| compound | space group | system | functional | volume [Å³/atom] | experiment |
|---|---|---|---|---|---|
| Ba2NiSi3 | P-62m, No. 189 | - | PBEsol | 23.4 | - |
| PdAg3Au3In5 | P3m1, No. 156 | - | HSEsol | 21.0 | - |
| TlPbGeO3F | P-6m2, No. 187 | at 10 GPa | TM | 16.9 | - |
| Cd6ZnS2Se5 | R3m, No. 160 | -2.4% isotropic strain within the (0001) plane | Stillinger-Weber (force field) | 25.2 | - |
| AuInGeS4 | I-4, No. 82 | - | HSE06 | 24.4 | - |
| SrTiNiAs2 | F222, No. 22 | - | PBEsol | 19.7 | - |
| ZnIn2Se4 | P-42m, No. 111 | - | PBEsol | 26.6 | ZnIn2Se4 (I-4): volume 26.60 Å³/atom (diffraction) |
| BaCd2Pd | Cmcm, No. 63 | - | r2SCAN | 26.4 | - |
| Mn14CrCo | P4/mmm, No. 123 | at 8 GPa | PBEsol | 10.1 | - |
| WAs | P4/nmm | - | r²SCAN-L | 16.0 | - |
| Ba4Mg3Zn | P4/mmm | - | HSE06 | 40.3 | - |
| ordered Hf1.5Zr0.5C | Pm, No. 6 | uniaxially strained by +2% along [010] | r2SCAN | 16.7 | - |
| CdHg2S2Se | Cmc2_1, No. 36 | at 1.5 GPa | GAM | 28.3 | - |
| ordered CeSeBr0.5Cl0.5 | P-4m2, No. 115 | uniaxially strained by +2% along [001] | OFR2 | 25.0 | - |
| ordered Sc3Al0.5Ga0.5O | Fmmm, No. 69 | uniaxially strained by -1% along [010] | MACE-MPA-0 (machine-learned potential) | 17.1 | - |
| Fe2Sn | P-3m1, No. 164 | - | r2SCAN | 15.0 | Fe2Sn (P63/mmc): volume 13.45 Å³/atom (diffraction) |
| Cs2PdF3Br | Amm2, No. 38 | -1.5% isotropic strain within the (001) plane | r2SCAN | 25.8 | - |
| ordered Hf1.5Ti0.5CrSi2 | Amm2, No. 38 | uniaxially strained by +1% along [100] | PET-MAD-S 1.6 (machine-learned potential) | 15.6 | - |
| ordered Mg0.5Zn0.5ZrPt2 | R-3m, No. 166 | ordered R-3m structure with 100% unlike-atom pairs | SevenNet-0 (machine-learned potential) | 17.4 | - |
| argyrodite-type Li6PSe5Cl | - | - | LAK | 24.3 | - |
| Cr2ZnN | P6_3/mmc, No. 194 | - | r2SCAN | 10.6 | - |
| Nb7Pt | I4/mmm | - | r2SCAN | 17.5 | - |
| Na2ScRuO6 | Fm-3m, No. 225 | - | PBEsol | 12.0 | - |
| Ti3NbFe | C2/m | at 6 GPa | MACE-MPA-0 (machine-learned potential) | 15.1 | - |